Simulation summary

SCAN gives a sheet of Ge2CO2 [I-4m2, tetragonal] (number of layers: 2) a calculated Eg of 2.1 eV.
HSE06@PBE predicts that the (010) face of SnGeSi4 [Imm2, orthorhombic] (H-terminated 8.0 Å slab) has a calculated Eg of 1.5 eV.
GW (G₀W₀@PBE) predicts that NaBiTi2O6 [C2/m, monoclinic] has a calculated Eg of 4.3 eV. Experimentally, Bi0.5Na0.5TiO3 (rhombohedral perovskite, R3c) has a band gap of 3.07 eV (powder, UV-vis absorption).
HSE06 gives the (110) face of LaOBiTe2 [P4/nmm, tetragonal] (4.2 Å thin film) (remark: doubtful: the cells may differ in a second way, such as a distortion that only some of them made, so their differences needn't come from the stated change) a calculated Eg of 1.3 eV.
PBEsol predicts that the (10-10) face of AlIn2Ga3As6 [P31m, trigonal] (6.1 Å thin film) has a calculated Eg of 0.8 eV.
WC gives the (110) surface of Ru2CoPtAl4 [P4/mmm] (10.5 Å film) a calculated Eg of 0.0 eV.
GW (G₀W₀@PBE) predicts that Mg3As2 [Pn-3m, cubic] has a calculated Eg of 1.4 eV. As measured, Mg3As2 (cubic, Ia-3) has a band gap of 2.6 eV.
vdW-DF-C09 gives a sheet of InS [P6_3/mmc, hexagonal] (number of layers: 4) a calculated Eg of 1.1 eV. Experiment gives bulk InS (Pnnm) a band gap of 1.9 eV (single crystal, 300 K, optical measurements).
GW (G₀W₀@LDA) predicts that CsGeBr2Cl [Cm, monoclinic] has a calculated Eg of 2.6 eV.
r²SCAN+rVV10 gives Yb2SeS [P4/mmm] (remark: 4f levels left out) a calculated Eg of 2.3 eV.
HSE06+D3(BJ) gives the (010) face of In2GaAs2Sb [Imm2, orthorhombic] (6.4 Å thin film) a calculated Eg of 0.8 eV.
HSE06@PBE gives a (111) film of CdF2 (with a thickness of about 10 Å) a calculated Eg of 5.1 eV.
r2SCAN predicts that layered LiTiO2 [R-3m, rhombohedral] has a calculated Eg of 0.0 eV.
PBEsol gives the (110) face of zinc-blende AlSb (19.6 Å thin film) a calculated Eg of 0.6 eV. In the lab, bulk AlSb (F-43m) shows a band gap of 1.6 eV.
r2SCAN gives the (110) face of LiPd2Cu [Fm-3m, cubic] (6.4 Å thin film) a calculated Eg of 0.0 eV.
rVV10 gives the (001) face of monoclinic CoAs2 (8.0 Å thin film) a calculated Eg of 0.0 eV. Experiment gives bulk CoAs2 (P21/c) a band gap of 0.35 eV (thermal gap, approximate).
PBEsol gives a (100) film of WGeSi (about 8 Å thick, with tin in place of the outermost germanium) a calculated Eg of 0.0 eV.
PBEsol predicts that the (001) surface of IrSi [P213] (4.7 Å film) (remark: doubtful: the gap is so narrow that the bands may be crossed or inverted) has a calculated Eg of 0.0 eV.
r2SCAN gives a (100) film of NaZnSb (about 11 Å thick, with lithium in place of the outermost sodium) a calculated Eg of 0.4 eV.
HSE06@PBE predicts that the (11-20) face of CuPt-ordered Ga0.5Al0.5As [R3m, rhombohedral] (16.0 Å thin film) has a calculated Eg of 1.5 eV.
PBEsol gives the (100) face of LiInO2 [I4_1/amd, tetragonal] (6.5 Å thin film) a calculated Eg of 1.9 eV. When LiInO2 (I41/amd) is measured, the optical gap is 4.0 eV (from a Tauc plot, at an unstated temperature, by diffuse reflectance, on a powder).
HSE06@PBE predicts that Ga3PAs2 [Imm2, orthorhombic] has a calculated Eg of 1.7 eV.
PBE predicts that the (11-20) face of NiCoPd [P3m1, trigonal] (5.3 Å thin film) has a calculated Eg of 0.0 eV.
HSE06 predicts that the (100) face of GeSc2SeTe3 [Imm2, orthorhombic] (14.5 Å thin film) has a calculated Eg of 1.2 eV.